C3H6WN2O6 (No. 11)
functional: DD-RSH-CAM
computed E_g^dir: 6.846 eV

rutile TiO2
functional: DFT-r2SCAN
computed E_g^dir: 2.211 eV
experimental value: smallest direct gap 3.2 eV (rutile)

ZrHgCuAgS4 (No. 82)
functional: DFT-r2SCAN
computed E_g^dir: 0.867 eV

PbMgSSe (No. 160), -1.2% uniaxial deformation along [0001]
functional: HSE06@PBE
computed E_g^dir: 1.602 eV

NaClF (No. 139)
functional: B1WC
computed E_g^dir: 3.680 eV

SnSrBaO4 (No. 63)
functional: DFT-HSE06
computed E_g^dir: 4.470 eV

C6H8O4 (No. 1), 3 GPa
functional: DD-r2SCANH
remark: doubtful: the cell's symmetry or starting geometry may have kept it from a lower structure
computed E_g^dir: 6.937 eV

MoS3 (No. 62)
functional: DFT-HSE06
computed E_g^dir: 1.905 eV

C10H12N2O8S2 (P-1), at 0.5 GPa
functional: rVV10
computed E_g^dir: 3.377 eV

C2H6N10O2 (P-1), +2% biaxial strain in the (001) plane, other dimensions held
functional: DFT (LDA)
computed E_g^dir: 3.399 eV

Hf2ScLiO6 (No. 146)
functional: N12-SX
computed E_g^dir: 6.576 eV

TiSiO4 (Cmmm)
functional: QSGW
computed E_g^dir: 3.961 eV

SnF4 (No. 15), 3 GPa
functional: HSE06+D3
computed E_g^dir: 5.568 eV

chalcopyrite ZnSiP2 (No. 122), (110)-plane biaxial strain: -2.4%
functional: revPBE0
computed E_g^dir: 2.380 eV
experimental value: unstrained ZnSiP2 (chalcopyrite, I-42d): smallest direct gap 2.98 eV (A transition, pseudodirect material)

VS2H (No. 160)
functional: DFT-r2SCAN
computed E_g^dir: 2.183 eV

HgZn4S4Te (Imm2)
functional: DFT-HSE06
computed E_g^dir: 1.238 eV

Li2BaGeS4 (No. 121)
functional: DD-PBE0
computed E_g^dir: 3.511 eV
experimental value: band gap 3.66 eV (tetragonal)

BaSbO3 (No. 12)
functional: M11-L
computed E_g^dir: 2.184 eV
experimental value: BaSbO3 (breathing-distorted cubic perovskite, Fm-3m): smallest direct gap 2.54 eV (powder, 300 K, diffuse reflectance spectroscopy)

MoLa6O12 (No. 148)
functional: DFT (LDA)
computed E_g^dir: 2.590 eV

Rb3K2AuSb2 (R-3m)
functional: r2SCAN+SOC
computed E_g^dir: 1.434 eV

β-acetonitrile (C2H3N), 1 GPa
functional: HSE06+D3
computed E_g^dir: 8.231 eV
m_h* (harmonic average over directions): 1.724 m_0

PbSr2O4 (No. 14), keeping the Sr2GeO4 lattice
functional: M08-SO
computed E_g^dir: 6.133 eV
experimental value: unstrained PbSr2O4 (orthorhombic Pbam): band gap 1.75 eV (powder, 300 K, UV-Vis diffuse reflectance)

C5H3I2N (No. 42)
functional: evGW@r2SCAN
computed E_g^dir: 6.237 eV

antiperovskite Ca3SnO (Pm-3m)
functional: mBEEF
computed E_g^dir: 0.284 eV